Simulation summary

We ran HSE06 hybrid DFT on the (100) surface of MgCu5 (C2/m) (11.6 Å film) and found that its computed band gap is 0.0 eV.

When the (100) surface plane of avogadrite (KBF4) (Pnma, no. 62) (film 13.0 angstroms in thickness) is calculated with HSE06 hybrid DFT, the computed band gap is 9.2 eV.

We ran HSE06 hybrid DFT on the (010) surface of TiFeSi (Pnma) (5.8 Å film) and found that its computed band gap is 0.0 eV.

We ran HSE06 hybrid DFT on the Pb2SrTe3 (11-20) surface (P-3m1, no. 164) (film 6.9 angstroms in thickness) and found that its computed band gap is 0.9 eV.

When the (100) surface of CoPtPdNi (I-4m2) (5.6 Å film) is calculated with PBEsol+SOC, the computed band gap is 0.0 eV.

When the In4CdAs4Se (11-20) surface (R3m, no. 160) (film 8.6 angstroms in thickness) is calculated with HSE06 hybrid DFT, the computed band gap is 1.5 eV.

When Ba2CN2BrI (P1, no. 1) is calculated with HSE06 hybrid DFT, the computed band gap is 4.9 eV.

When a sheet of AcFBrI (R3m) (3 layers) is calculated with HSE06+D3(BJ), the computed band gap is 4.4 eV.

When the IrRb4O4 (010) surface (C2/m, no. 12) (film 9.7 angstroms in thickness) is calculated with HSE06 hybrid DFT (remark: doubtful: two programs disagree under PBEsol), the computed band gap is 1.5 eV.

When the SnV2 (100) surface (I4/mmm, no. 139) (film 4.8 angstroms in thickness) is calculated with DFT-LDA, the computed band gap is 0.0 eV.

We ran r2SCAN+D4 on the Mg2RaS3 (010) surface (Immm, no. 71) (film 5.2 angstroms in thickness) and found that its computed band gap is 3.5 eV.

When the (010) surface plane of imiterite (HgAg2S2) (film 11.8 angstroms in thickness) is calculated with r2SCAN meta-GGA, the computed band gap is 0.9 eV.

When the In3Se2S2 (001) surface (C2/m, no. 12) (film 13.3 angstroms in thickness) is calculated with HSE06 hybrid DFT, the computed band gap is 0.0 eV.

When BiAuSbF12 (P1, no. 1) is calculated with SCAN+rVV10, the computed band gap is 0.0 eV.

We ran HSE06 hybrid DFT on the (110) surface of ScAu2Al (Fm-3m) (6.9 Å film) and found that its computed band gap is 0.0 eV. When bulk ScAu2Al (Fm-3m) is measured, the band gap is 0 eV (a metal, no gap).

We ran GAM on the Ni4Sc3Y (10-10) surface (R-3m, no. 166) (film 5.1 angstroms in thickness) and found that its computed band gap is 0.0 eV.

When the Bi3AsSe3 (010) surface (P2_1/m, no. 11) (film 8.4 angstroms in thickness) is calculated with HSE06 hybrid DFT, the computed band gap is 1.0 eV.

We ran WC+SOC on the (110) surface of SnTe3 (P4/mmm) (18.9 Å film) and found that its computed band gap is 0.0 eV.

We ran HISS on the AlBaSiF (100) surface (P4/nmm, no. 129) (film 16.8 angstroms in thickness) and found that its computed band gap is 0.3 eV.

We ran PBEsol+SOC on NiCo2Fe (P4mm, no. 99) and found that its computed band gap is 0.0 eV.

We ran B3LYP on Cd4SSe2Te (Amm2, no. 38) and found that its computed band gap is 1.3 eV.

When PdN2O6 (P21/c) is calculated with HISS, the computed band gap is 4.7 eV.

We ran HSE06 hybrid DFT on Li3Au4 (Immm, no. 71) and found that its computed band gap is 0.0 eV.

When CrV (Imma, no. 74) is calculated with DFT (PBEsol), the computed band gap is 0.0 eV.